Computed values

With LAK, we obtain for RuNiCuGa in F-43m a V/N of 12.9 Å3/atom.
Calculations on Zr3WSSe7 in Pm with rVV10 yield a V/N of 24.3 Å3/atom.
Calculations on CaP2 in P21/m with PET-OMAD-S (machine-learned potential) yield a V/N of 19.3 Å3/atom.
With r2SCAN+D3(BJ), we obtain for TiSnS4 in P3m1 (-2% biaxial strain parallel to (0001)) a V/N of 20.7 Å3/atom.
With DFT-r2SCAN, we obtain for AgBi3Se6 in P-1 a V/N of 28.1 Å3/atom.
With rVV10, we obtain for stannous telluride (SnTe) in P63mc a V/N of 35.5 Å3/atom. Measurements on SnTe (Fm-3m) find a volume of 31.45 Å³/atom (diffraction).
With DFT (LDA), we obtain for rock salt tin monoarsenide (pressurized to 3 GPa) a V/N of 22.0 Å3/atom.
With r2SCAN+SOC, we obtain for WTiN in P2/m a V/N of 12.1 Å3/atom.
Calculations on Zr3Ga in Pm-3n with SCAN yield a V/N of 20.7 Å3/atom.
Calculations on BaCuGe3 in I4mm with DFT-r2SCAN yield a V/N of 21.2 Å3/atom.
With SevenNet-0 (machine-learned potential), we obtain for Pb7Sn3 in C2/m a V/N of 30.8 Å3/atom.
Calculations on Ti4NbC4 in I4/m with GFN1-xTB (tight binding) yield a V/N of 10.3 Å3/atom.
Calculations on Cu3Ag in Cmmm with DFT (LDA) yield a V/N of 12.4 Å3/atom.
With TM, we obtain for YAu2Ge2 in I4/mmm (at 3 GPa) a V/N of 18.8 Å3/atom.
Calculations on Pd7In in I4/mmm (+1% axial strain in the [100] direction) with GFN1-xTB (tight binding) yield a V/N of 15.9 Å3/atom.
With PET-OMAD-S (machine-learned potential), we obtain for YAuSe2 in C2/m a V/N of 29.3 Å3/atom.
Calculations on pyrochlore scandium pyrosilicate (pressurized to 4 GPa) with MS0 yield a V/N of 9.1 Å3/atom. Experimentally, Sc2Si2O7 (C2/m) at ambient pressure has a volume of 11.47 Å³/atom (diffraction).
Calculations on Cd6Te5Se in P31m with TM yield a V/N of 33.4 Å3/atom.
Calculations on Zr4PtNi in P4/mmm with EAM (force field) yield a V/N of 19.5 Å3/atom.
With MACE-MPA-0 (machine-learned potential), we obtain for BaSrHf2O6 in Imm2 a V/N of 14.4 Å3/atom.
With DFT (LDA), we obtain for ZrAuGa in P63mc a V/N of 17.7 Å3/atom.
With DFT-r2SCAN, we obtain for CuGeBiTe in R3m a V/N of 28.6 Å3/atom.
Calculations on Nb2Ti2GeSi in P4mm with optB86b-vdW yield a V/N of 16.0 Å3/atom.
With DFT-HSE06, we obtain for Y6CN2O3 in C2/m a V/N of 14.4 Å3/atom.